Task: estimate the DFT-PBE result for a neutral silicon vacancy (site 6 of 14) in tin silicide SnSi7 (Pm, no. 6) (32-atom supercell, Sn-rich conditions).
Answer: defect formation enthalpy ΔH_f 1.91 eV

Task: estimate the HSEsol result for the GeSi2 (11-20) surface (P3m1, no. 156) (3.9 Å thick hydrogen-passivated film).
Answer: electron affinity 2.66 eV

Q: What does PET-OMAD-S+D3(BJ) (machine-learned potential) give for W3S3TeSe2 (Cm, no. 8)?
A: The ΔE_f is -0.69 eV atom⁻¹.

Task: estimate the MACE-MPA-0 (machine-learned potential) result for an antimony-for-tungsten substitution in tungsten molybdenum nitride W2MoN3 (P-6m2, no. 187) (substitution level 1/8).
Answer: substitution energy 4.77 eV

Q: What does SevenNet-l3i5 (machine-learned potential) give for a zinc-for-cobalt substitution in lithium manganese cobalt phosphide Li2MnCoP2 (P-4m2, no. 115) (substitution level 1/8)?
A: The substitution energy is 0.75 eV.

Q: What does MACE-MPA-0 (machine-learned potential) give for neutral antisite silicon on the indium sublattice in In2GeSiO7 (Cm, no. 8) (33-atom cell, μ_i = μ_i(pure element))?
A: The defect formation enthalpy ΔH_f is -1.35 eV.

Task: estimate the PET-OMAD-S+D3(BJ) (machine-learned potential) result for a two-dimensional (2D) nanosheet of copper iodide CuI (P3m1, no. 156) (1-layer slab).
Answer: cleavage energy E_cl 0.54 J/m²

Q: What does DFT-PBE give for the HfReS2Te2 (110) surface (Imm2, no. 44) (5.3 Å thin film)?
A: The electron affinity is 4.65 eV.

Q: What does PET-OMat-S (machine-learned potential) give for In substituting for Cd (site 4 of 5) in Cd5STe4 (Cm) (1 in 15)?
A: The substitution energy is 0.47 eV.

Task: estimate the DFT-PBE result for the zirconium platinum silicide ZrPtSi (F-43m, no. 216).
Answer: a 6.130 Å

Task: estimate the DFT-PBE result for the rutile WO2 (100) surface (P4_2/mnm, no. 136) (10.0 Å thin film).
Answer: specific surface energy 1.51 J/m²

Q: What does DFT-PBEsol give for the scandium aluminum nitride Sc3Al2N5 (C2/m, no. 12)?
A: The calculated band-gap energy is 0.37 eV.

When bulk CuGaSe2 (chalcopyrite, I-42d) is measured, the band gap is 1.68 eV (300 K).
Task: estimate the HSE06+D3(BJ) result for the chalcopyrite CuGaSe2 (110) surface (7.9 Å thin film).
Answer: calculated band-gap energy 2.18 eV

Q: What does PET-OMat-S (machine-learned potential) give for a neutral S-on-Pb antisite in galena (PbS) (Fm-3m) (32-atom cell, S-rich)?
A: The defect formation enthalpy ΔH_f is 1.69 eV.

Q: What does r2SCAN+rVV10 give for a (100) film of TiO2 (about 9 Å thick)?
A: The electron affinity is 5.30 eV.

Q: What does DFT-PBE give for a neutral native oxygen interstitial in TiVP4O14 (P1, no. 1) (40-atom cell, μ_i = μ_i(pure element))?
A: The defect formation enthalpy ΔH_f is 2.02 eV.

Q: What does DFT-PBE give for CuAu-ordered InGaSb2 (remark: doubtful: the k-mesh, or the interpolation on it, may be too coarse)?
A: The polycrystalline shear modulus in the Voigt-Reuss-Hill approximation is 18.96 GPa, the Hill-averaged Young's modulus is 49.20 GPa, the polycrystalline Poisson's ratio ν (Hill average) is 0.297, the v_L (polycrystal) is 3.505 km s⁻¹, the polycrystalline transverse sound velocity is 1.883 km s⁻¹ and the Debye temperature from elastic constants is 194.7 K.

Q: What does DFT-r2SCAN give for the alpha-MoB2 (11-20) surface (13.6 Å thin film)?
A: The specific surface energy is 2.20 J/m².

Task: estimate the rSCAN result for the lanthanum palladium antimonide LaPd2Sb2 (P4/nmm, no. 129).
Answer: mean density of states in a window of roughly ±0.4 eV centred on E_F 0.374 states/eV per atom

Experiment gives Te (P3121) a band gap of 0.33 eV.
Q: What does TPSS give for Te-I?
A: The calculated band-gap energy is 0.24 eV.

Q: What does SevenNet-l3i5 (machine-learned potential) give for the magnesium cadmium zinc oxide Mg2CdZn3O6 (R3, no. 146)?
A: The polycrystalline transverse sound velocity is 2.768 km s⁻¹ and the Debye temperature from elastic constants is 394.2 K.

Q: What does GLLB-SC give for AsP2N5 (Cm)?
A: The CBM effective mass is 0.45 m₀.

Q: What does DFT-r2SCAN give for the SiGe (0001) surface (P-6m2, no. 187) (6.5 Å thick hydrogen-passivated film)?
A: The electron affinity is 3.44 eV.

Task: estimate the DFT-PBE result for the (010) surface of AuCuSn8 (C222) (12.2 Å film).
Answer: specific surface energy 0.32 J/m²

Task: estimate the r2SCAN+D3(BJ) result for a two-dimensional (2D) nanosheet of vanadium molybdenum oxide V2MoO8 (remark: doubtful).
Answer: E_vac − E_VBM 8.74 eV

Q: What does DFT-PBE give for a bismuth-for-tin substitution in tin silicide SnSi3 (P3m1, no. 156) (substitution level 1/9) (remark: doubtful: it includes the strain energy of another functional's geometry)?
A: The substitution energy is 0.95 eV.

Q: What does DFT-r2SCAN give for TiNiSi (F-43m) (remark: doubtful: it includes the strain energy of another functional's geometry)?
A: The ΔE_f is -0.82 eV atom⁻¹.

Task: estimate the DFT-HSE06 result for a (311) film of Sr (about 8 Å thick, with Pb for the outermost Sr) (remark: doubtful: the step to a band edge, which was taken from another method's bands, may not hold here).
Answer: electron work function 2.71 eV

Q: What does DFT (LDA) give for K3SO2 (P3, no. 143)?
A: The m_h* (harmonic average over directions) is 2.338 m₀.

Task: estimate the DFT-PBE result for a platinum-for-gold substitution in lanthanum gold silicide LaAu2Si2 (I4/mmm, no. 139) (substitution level 1/10).
Answer: a 4.384 Å, cell parameter along the c axis 10.24 Å, average bond length at the dopant site (4 nearest neighbors) 2.497 Å and ΔV_atom/V_atom -0.720 %

Task: estimate the PBE+D3(BJ) result for the niobium molybdenum sulfide NbMoS4 (Cm, no. 8).
Answer: ΔE_f -1.10 eV atom⁻¹

Task: estimate the DFT-PBEsol result for the BAlNP (11-20) surface (R3m, no. 160) (6.3 Å thin film).
Answer: mean distance to the closest neighbouring atom 1.694 Å, slab thickness between the outermost nuclei 5.237 Å and shortest nearest-neighbor distance 1.425 Å